{"compound": "triclinic Al₂Au₂SSe₃", "space_group": "P1, No. 1", "method": "rMS-RPBEl", "cell volume per atom [Å^3/atom]": 21.7}
{"compound": "hexagonal BiLiNa₂", "space_group": "P6₃/mmc, No. 194", "method": "vdW-DF3-opt1", "E_form [eV per atom]": -0.47}
{"compound": "tetragonal FeGe₃La", "space_group": "I4mm, No. 107", "system": "-0.75% (001) biaxial strain", "method": "DFT-HSE06", "cell volume per atom [Å^3/atom]": 18.3, "experimental value": "unstrained FeGe3La (I4mm): volume = 19.01 Å³/atom (295 K, diffraction)"}
{"compound": "monoclinic AuIn₂Pd", "space_group": "Pm, No. 6", "method": "HSEsol", "remark": "doubtful", "mean Fermi velocity ⟨v_F⟩ [10⁵ m/s]": 9.697}
{"compound": "hexagonal CuMg₂", "space_group": "P6₃/mmc, No. 194", "method": "DFT-PBEsol", "E_form [eV per atom]": -0.01, "experimental value": "CuMg2 (Fddd): formation enthalpy = -29 kJ/mol (by calorimetry)"}
{"compound": "defect chalcopyrite Al₂CdTe₄", "method": "DFT-r2SCAN", "cell volume per atom [Å^3/atom]": 33.1}
{"compound": "tetragonal Li₂O₄SrTi", "space_group": "I4̄2m, No. 121", "method": "PBEsol+D3(BJ)", "lowest zone-center optical phonon frequency (negative if imaginary) [cm-1]": 191.2, "average electronic part of the relative permittivity": 3.771, "isotropically averaged refractive index n(λ → ∞)": 1.942, "optical anisotropy Δn (n_e − n_o)": 0.033}
{"compound": "Rb2RuBr6", "space_group": "Fm-3m", "method": "PBEsol+SOC", "calculated energy band gap [eV]": 0.00}